Simulation summary

When undoped AgAlS2 (I-42d) is measured, the band gap is 3.13 eV (single crystal, room-temperature gap).
Q: What does HSE12 give for a Ru-for-Ag substitution in AgAlS2 (space group P3m1) (1 of 9 replaced) (remark: doubtful)?
A: The computed maximum gap around the Fermi energy is 2.369 eV.

Task: estimate the r2SCAN result for a neutral La-on-Al antisite in La6Al2O (space group Fm-3m) (36-atom host supercell).
Answer: mean outward NN displacement Δr around the defect 0.062 angstrom and maximum atomic displacement in the host lattice 0.158 angstrom

Task: estimate the PBEsol result for Sr4HfTiO8 (space group Cmmm).
Answer: formation energy -3.22 eV/atom

Task: estimate the PET-MAD-S 1.6 (machine-learned potential) result for a neutral Cd self-interstitial in CdSnCl6 (space group R-3) (32 atoms per supercell, pure elements as reference).
Answer: defect formation enthalpy ΔH_f -0.70 eV

In experiments on Ru2Ge3 (P-4c2), the band gap is 0.34 eV (tetragonal (high-temperature), high-temperature phase, from resistivity, resistivity vs temperature).
Q: What does HSE06 give for Ru2Ge3 (space group P-4c2)?
A: The computed maximum gap around the Fermi energy is 0.776 eV and the computed ε(lowest unoccupied) − ε(highest occupied) is 0.776 eV.

Q: What does r2SCAN give for Ca2La2InSnGe4 (space group P2/m)?
A: The average bond length from La to its 15 closest atoms is 3.532 angstrom and the average bond length from Ca to its 15 closest atoms is 3.511 angstrom.

Task: estimate the PBEsol result for a Zr-for-Hf substitution (site 2 of 4) in Hf9TiIn2 (space group P4/mmm) (1 of 18 replaced).
Answer: energy of substitution -0.12 eV

Task: estimate the optB86b-vdW result for Sn4Ge4SSe7 (space group Pm).
Answer: computed maximum gap around the Fermi energy 0.622 eV and computed ε(lowest unoccupied) − ε(highest occupied) 0.622 eV

Task: estimate the r2SCAN result for a neutral vacancy on the Pd sublattice in CsCl-type YbPd (32-atom host supercell) (remark: doubtful: the average over energy may be far from the value at the Fermi level itself, and can even change the other way).
Answer: D(E) averaged from about 0.4 eV below to about 0.4 eV above E_F 8.727 states/eV per atom

Q: What does r2SCAN give for the (100) face of ScHfIr2 (space group I4/mmm) (d_slab = 8.8 Å)?
A: The surface energy σ is 1.94 J/m².

Q: What does HSE12 give for Ti4Fe5Al (space group P4/mmm)?
A: The computed electronic band gap is 0.00 eV.

Q: What does LDA give for the (110) face of NiCuZnAl (space group P4mm) (d_slab = 4.1 Å)?
A: The D(E) averaged from about 0.2 eV below to about 0.2 eV above E_F is 0.600 states/eV per atom.

Task: estimate the HSE06 result for Mg6S4TeSe (space group P1).
Answer: formation energy -1.41 eV/atom

Q: What does HSE06 give for La2YIn3Se6 (space group C2/m)?
A: The formation energy is -1.51 eV/atom.

Q: What does r2SCAN+rVV10 give for a Se-for-Te substitution (site 1 of 6) in TiMo3S2Te6 (space group P3m1) (1 of 24 replaced)?
A: The D(E) averaged from about 0.4 eV below to about 0.4 eV above E_F is 0.247 states/eV per atom.

Task: estimate the LDA result for orthorhombic perovskite CaIrO3 (remark: doubtful: it includes the strain energy of another functional's geometry).
Answer: formation energy -2.16 eV/atom

Task: estimate the HSE06 result for BaSr3Se3Te (space group Immm).
Answer: formation energy -2.15 eV/atom

Q: What does HSE06 give for a Cd-for-Zn substitution in Zn2Si3O8 (space group C2/m) (1 of 6 replaced)?
A: The cell parameter a is 12.42 angstrom, the unit-cell edge length b is 2.758 angstrom, the lattice parameter c is 9.255 angstrom, the mean distance between the dopant and its 4 nearest neighbours is 2.082 angstrom and the change in cell volume per atom is 1.665 %.

Q: What does HSE06 give for Ag2V3S6Se (space group P-62m)?
A: The computed electronic band gap is 0.00 eV.

Q: What does r2SCAN give for a Si-for-Al substitution in BaCuZnAl (space group R3m) (1 of 8 replaced)?
A: The D(E) averaged from about 0.4 eV below to about 0.4 eV above E_F is 0.524 states/eV per atom.

Task: estimate the r2SCAN result for a neutral N self-interstitial in Ti8Al4C3N (space group P2/m) (32-atom host supercell).
Answer: maximum atomic displacement in the host lattice 0.176 angstrom

Q: What does r2SCAN+D3(BJ)-ATM+SOC give for the (001) face of Sc6Ru5Ge (space group Immm) (d_slab = 6.7 Å) (remark: doubtful: it includes the strain energy of another functional's geometry)?
A: The surface energy σ is 2.47 J/m².

Q: What does r2SCAN+rVV10 give for a Rh-for-Se substitution (site 1 of 2) in epsilon-InSe (1 of 16 replaced)?
A: The cell parameter a is 4.045 angstrom, the lattice parameter c is 15.87 angstrom, the mean distance between the dopant and its 3 nearest neighbours is 2.608 angstrom and the change in cell volume per atom is -4.503 %.

Task: estimate the BEEF-vdW result for the (010) surface of Y6PdCu5 (space group Cmmm) (21.8 Å film).
Answer: D(E) averaged from about 0.2 eV below to about 0.2 eV above E_F 0.764 states/eV per atom

Q: What does r2SCAN give for MgCd2HgTe4 (space group I-4)?
A: The elastic tensor component C44 is 19.73 GPa, the Poisson's ratio (Hill) is 0.343, the longitudinal sound velocity v_l (polycrystalline) is 3.192 km/s, the aggregate shear-wave velocity V_S is 1.560 km/s and the Debye characteristic temperature from elastic data is 159.8 K.

Q: What does HSE12 give for Hg2Zn5Se7 (space group Imm2)?
A: The computed maximum gap around the Fermi energy is 1.729 eV and the computed ε(lowest unoccupied) − ε(highest occupied) is 1.729 eV.

Task: estimate the SevenNet-l3i5 (machine-learned potential) result for the (110) surface of TiNbVSn (space group F-43m) (9.1 Å film).
Answer: surface energy σ 1.19 J/m²

Task: estimate the PBEsol result for an In-for-Ga substitution (site 1 of 2) in Zn3Ga2Ge3N8 (space group Cmm2) (1 of 4 replaced).
Answer: energy of substitution 1.63 eV

Experimentally, bulk SiC (cubic, F-43m) has a smallest direct gap of 6.0 eV (300 K).
Q: What does LDA give for the (10-10) face of 4H-SiC (hydrogen-terminated film, 10.7 Å thick)?
A: The computed direct band gap is 2.508 eV.

Task: estimate the HSE06 result for the (010) face of PbCdSn2Te4 (space group C2/m) (d_slab = 4.4 Å).
Answer: electron affinity χ 3.62 eV

Task: estimate the r2SCAN result for NaYSSe (space group R3m).
Answer: cell parameter a 4.051 angstrom and lattice parameter c 20.34 angstrom

Task: estimate the r2SCAN result for LaRuRhSiP (space group C2).
Answer: mass per unit volume 7.728 g/cm^3, average nearest-neighbor distance ⟨d_NN⟩ 2.533 angstrom, average bond length from Ru to its 4 closest atoms 2.381 angstrom and average bond length from Rh to its 4 closest atoms 2.381 angstrom